Simulation summary

LDA run on CoSb₂F₁₂ (cobalt(II) hexafluoroantimonate) in P1̄, no. 2 finished: max. atomic spin moment ms = 2.600 Bohr magnetons
r2SCAN run on SmOBr (samarium oxybromide) in P4/nmm, no. 129 finished: max. atomic spin moment ms = 4.932 Bohr magnetons
PBEsol run on monoclinic cobalt metagermanate finished: max. atomic spin moment ms = 2.546 Bohr magnetons; vs measured: ordered moment 4.39 μB (single crystal, for Co, 3 K, single-crystal neutron diffraction)
r2SCAN run on Fe2TlSnO6 in R3, As substituting for Sn, 1 in 4 finished: max. atomic spin moment ms = 3.895 Bohr magnetons
vdW-DF2 run on Ru₂Ir₉Co in P4/mmm, no. 123 (remark: doubtful) finished: max. atomic spin moment ms = 0.005 Bohr magnetons
r2SCAN run on In₂V₂O₇ in C2/m, no. 12, (110) slab, 5.1 Å film finished: max. atomic spin moment ms = 0.163 Bohr magnetons
r2SCAN+D3(BJ) run on MgPt₃O₈ in R3̄m, no. 166, neutral Pt antisite on the Mg site, 48-atom cell finished: max. atomic spin moment ms = 0.094 Bohr magnetons
r2SCAN run on PtNiF2 in R-3m, neutral F interstitial, 36-atom cell finished: max. atomic spin moment ms = 1.710 Bohr magnetons